DFT results

A neutral Cu self-interstitial in CuZnP2O7 (C2) (33 atoms per supercell) was studied in PBEsol+U, where its total spin moment ms of the cell equals 2 μB and its largest on-site spin moment equals 0.699 μB.
A Ga dopant on a Sn site (4-fold site) in Ca2Rh4Sn3Sb (C222) (1 of 9 replaced) was studied in r²SCAN, where its average DOS within approximately ±0.4 eV of the Fermi level equals 0.475 states/eV per atom.
The (100) surface of La2Pt2In (P4/mbm) (slab thickness = 3.9 Å) was studied in HSE06, where its computed E_gap equals 0.0 eV.
Mg8HfZr3Pb4 (I4/mmm) was studied in HSE06, where its mean atomic volume equals 22 Å^3/atom.
Measurements on BaAg2 (Imma) find a volume of 27.99 Å³/atom (293 K, diffraction). BaAg2 (P6/mmm) was studied in PET-MAD-S 1.6 (machine-learned potential), where its mean atomic volume equals 29 Å^3/atom.
The (100) surface of chromium phosphide (I41md) (slab thickness = 9.0 Å) was studied in GGA-PBEsol (remark: doubtful), where its electron work function equals 4.8 eV.
Within r²SCAN, a neutral vacancy on the Te sublattice (next to 2 Ti and 1 Zr) in a sheet of ZrTi3Te8 (36 atoms per supercell) is found to have an electron work function of 4.8 eV.
Co3NiSiGe (Pmn21) was studied in LDA, where its net magnetization equals 0.3 μB/atom.
Ba4PdCuZn2 (P-6m2) was studied in PET-OMat-S (machine-learned potential), where its formation energy per atom equals -0.3 eV per atom.
Within HSE06, a Ga dopant on a B site in LaRu2In2B (P4/mmm) (1 of 4 replaced) (remark: doubtful: it includes the strain energy of another functional's geometry) is found to have a substitution energy E_sub of -0.2 eV.
In3GaAl3N7 (Cm) was studied in HSE06, where its average bond length from In to its 4 closest atoms equals 2.130 Å.
A Ge dopant on a B site (site 1 of 2) in beta-zinc tetraborate (1 of 16 replaced) was studied in GGA-PBEsol, where its substitution energy E_sub equals 5.3 eV.
Within HSE06, I substituting for S in Ag2HgSnS2Te2 (C2) (1 in 8) is found to have a computed width of the largest electronic gap close to EF of 0.421 eV and a computed ε(lowest unoccupied) − ε(highest occupied) of 0.000 eV.
Within MS-PBEl, YLuSc2In2O (Cmcm) (remark: doubtful: it includes the strain energy of another functional's geometry) is found to have a ΔH_mix relative to Y2Sc2In2O (I4/mmm) and Lu2Sc2In2O (I4/mmm) of 2.149 meV per atom.
LiAgMn2TiSe6 (P312) was studied in MACE-MPA-0 (machine-learned potential), where its mean atomic volume equals 21 Å^3/atom.
Within GGA-PBEsol, HfZrGa2 (I-4m2) is found to have a second-order elastic constant C33 of 286.5 GPa, a second-order elastic constant C44 of 66.41 GPa, a Hill-averaged Poisson ratio of 0.237, a longitudinal sound velocity vl (polycrystalline) of 5.090 km s⁻¹, a transverse sound velocity vt of the polycrystalline aggregate of 2.986 km s⁻¹ and a θD^el of 373.2 K.
A15 Mo3Al (Pm-3n) was studied in r2SCAN+SOC, where its average DOS within approximately ±0.4 eV of the Fermi level equals 0.434 states/eV per atom.
Within PET-OMAD-S (machine-learned potential), Ti3NbMo2Al4 (P1) is found to have a bulk elastic modulus of 135 GPa.
The (001) surface of La3Co (Pnma) (16.2 Å film) was studied in GGA-PBEsol, where its γ_surf equals 1.0 J/m^2.
Within GGA-PBEsol, Ga substituting for Ta in KTaO3 (Pm-3m) (1 in 8) (remark: doubtful) is found to have a substitution energy E_sub of 8.1 eV.
Within r²SCAN, the (11-20) surface of PtAu3 (R-3m) (slab thickness = 5.7 Å) is found to have an electron work function of 5.0 eV.
A H dopant on an O site (site 1 of 3) in Sr2Zr3O8 (C2/m) (1 of 16 replaced) was studied in r²SCAN, where its total spin moment ms of the cell equals 1 μB and its largest on-site spin moment equals 0.189 μB.
FeCo4Ni (P3m1) was studied in GGA-PBEsol, where its lowest optical-branch frequency at the BZ center (negative for an imaginary mode) equals 64.34 cm-1.
Within TASK, YTlSSe (P63mc) is found to have a computed width of the largest electronic gap close to EF of 2.609 eV and a computed ε(lowest unoccupied) − ε(highest occupied) of 2.609 eV.